Computed values

intermetallic Ti5Ru4Al (P4/mmm), (110) surface, 8.7 Å film by DFT (r2SCAN) -> avg. NN distance rNN 2.570 Å, distance between the top and bottom atomic planes of the slab 6.848 Å, minimum atomic pair distance r_min 2.450 Å
CrPtPd6 (P4/mmm) by PBEsol+DMFT -> maximum PM-phase persistent d-shell moment 4.222 Bohr magnetons, maximum equal-time d-shell moment 4.329 Bohr magnetons
BeCdSSe (P3m1), (11-20) surface, 13.3 Å film by HISS -> EA 3.1 eV
intermetallic Mg6Ir2Rh, (0001) surface slab, about 8 Å thick (on the ordered crystal's own axes) by hybrid DFT (HSE06) -> electron work function 3.2 eV
SrZnO2 (Cmcm) by DFT (r2SCAN) -> harmonic mean of the directional hole effective masses 1.228 mₑ
Mo3SnS6Se2 (P3m1), neutral V_Mo (site 3 of 3), 36-atom cell by hybrid DFT (HSE06) -> density of states within about 0.4 eV of the Fermi energy 0.138 states/eV per atom
intermetallic Ta2RuCo3Ni2 (Cmmm) by r²SCAN+rVV10 -> ΔEf -0.2 eV atom⁻¹
In4Al4As5PSb2 (P1) by hybrid DFT (HSE06) -> avg. distance from As to its 4 NNs 2.557 Å
calcium vanadium oxide (Ca2V2O7) (C2/m) by DFT (PBEsol) -> theoretical direct band gap 3.321 eV [experimental value: Ca2V2O7 (P-1): band gap = 2.67 eV (powder, UV-visible absorption edge)]
intermetallic RuNiCu2 (R3m), (11-20) surface, 3.9 Å film by DFT (r2SCAN) (remark: doubtful: the cells may be in different spin or electronic states, so their differences needn't come from the stated change) -> net spin moment 0.6 μB per atom
intermetallic In8GaSn6 (R-3), (0001) surface, 12.7 Å film by hybrid DFT (HSE06) (remark: doubtful: it includes the strain energy of another functional's geometry) -> specific surface energy 0.3 J/m2
Cd4SnSe5 (C2/m), neutral Se vacancy (site 3 of 3), 30-atom cell by DFT (LDA) -> density of states within about 0.4 eV of the Fermi energy 0.164 states/eV per atom
vanadium niobium tungsten oxide (VNbW2O10) (P4mm) by DFT (r2SCAN) -> theoretical largest energy gap near the Fermi level 1.937 eV, theoretical gap between the highest occupied and lowest unoccupied levels 0.000 eV
intermetallic Pt5Cu2Ga (Pbam), (100) surface, 5.4 Å film by DFT (r2SCAN) -> avg. NN distance rNN 2.526 Å, distance between the top and bottom atomic planes of the slab 4.230 Å, minimum atomic pair distance r_min 2.454 Å
Sc5Ni2Sn (Fmmm) by DFT (LDA) -> density of states within about 0.4 eV of the Fermi energy 1.218 states/eV per atom
silver tin bismuth telluride (Ag2SnBiTe4) (P2/m) by OFR2 -> density of states within about 0.4 eV of the Fermi energy 0.318 states/eV per atom
vanadium oxide (VO2) (P-1), (010) surface, 5.0 Å film by DFT (r2SCAN) -> largest local magnetic moment (spin contribution) 1.462 Bohr magnetons
intermetallic MgAgCu (P4/nmm), (100) surface, 7.6 Å film by DFT (r2SCAN) -> electron work function 3.9 eV
intermetallic Co4Zn (I4/m), (101) surface, 8.9 Å film by hybrid DFT (HSE06) (remark: doubtful: the cells may be in different spin or electronic states, so their differences needn't come from the stated change) -> density of states within about 0.2 eV of the Fermi energy 0.223 states/eV per atom, degree of spin polarisation around EF 24.65 %, largest local magnetic moment (spin contribution) 2.051 Bohr magnetons
Ti3Sb (I4/mcm) by MS-PBEl -> density of states within about 0.4 eV of the Fermi energy 1.002 states/eV per atom
potassium gold bromide (KAuBr3), (100) surface slab, about 11 Å thick (on the ordered crystal's own axes), with I for the outermost Br by hybrid DFT (HSE06) -> VBM depth below vacuum 5.9 eV
Fr2HgF2Cl2 (I4/mmm), (100) surface, 7.4 Å film by r²SCAN+rVV10+SOC (remark: doubtful: it includes the strain energy of another functional's geometry) -> specific surface energy 0.3 J/m2
barium indium gallium germanide (BaInGa2Ge) (C2), Sn_Ge, 1 in 5 by hybrid DFT (HSE06) -> density of states within about 0.4 eV of the Fermi energy 0.282 states/eV per atom
Sr2Mn3As2O2 (I4/mmm), (100) surface, 3.9 Å film by vdW-DF (remark: doubtful) -> density of states within about 0.2 eV of the Fermi energy 0.547 states/eV per atom